Computed values

formula, space group, system, theory, remark, result, measured
Cs6TeSO8F2, "F-43m, cubic", +3% biaxial (111) strain at constant perpendicular cell length, HSE06, -, theoretical Eg (direct) 4.024 eV; energy difference ΔE with respect to the unstrained lattice 5.643 meV per atom; avg. in-plane stress (+ = tension) 1.286 GPa, -
Ga4AlAsP4, "Imm2, orthorhombic", applied [100]–[010] shear of +4.5%, r2SCAN, -, theoretical Eg (direct) 1.627 eV, -
Nb4Ir4Ga2BiSb, "I-4, tetragonal", applied [110]–[001] shear of +2.25%, r2SCAN, -, theoretical Eg (direct) 0.611 eV, -
antimony pentachloride (SbCl5), "P2_1/c, monoclinic", at 4 GPa, HSE06+D3(BJ), -, theoretical Eg (direct) 2.921 eV; direction-averaged hole mass mh (harmonic mean) 2.176 mₑ, -
cadmium zinc sulfide Cd2Zn5S7, "R3m, rhombohedral", -, HSE06, -, theoretical Eg (direct) 2.639 eV, -
lanthanum scandium arsenide La5ScAs6, "C2/m, monoclinic", -, mBEEF, doubtful: the gap is so narrow that the bands may be crossed or inverted, theoretical Eg (direct) 0.533 eV, -
zircon-type ScVO4, I41/amd, -, r2SCAN, -, theoretical Eg (direct) 2.992 eV, "optical gap 3.49 eV (77 K, lowest band of the luminescence excitation spectrum)"
Bi2AlS4Cl, "C2/m, monoclinic", -, LAK, -, theoretical Eg (direct) 2.635 eV, -